Simulation summary

Ti2CoCu3Al2 (Pm) by r2SCAN-L => density of states N(E) averaged over approximately EF ± 0.4 eV 0.688 states/eV per atom
YSi3 (I4/mmm), Sc replacing Y (17-fold site), 1 in 8 by DFT (PBEsol) => density of states N(E) averaged over approximately EF ± 0.4 eV 0.381 states/eV per atom
Cr2GaN (R3m) by r2SCAN meta-GGA (remark: doubtful: differences from other cells or methods may come from unequal k-meshes, smearings or other settings) => largest single-site spin moment (m_max) 2.259 μB [measured: Cr2GaN (P63/mmc): ordered moment = 1.56 μB (for Cr, 6 K, neutron powder diffraction)]
A15 Mo3Sn, La replacing Mo, 4.17% La by HSEsol => density of states N(E) averaged over approximately EF ± 0.4 eV 0.446 states/eV per atom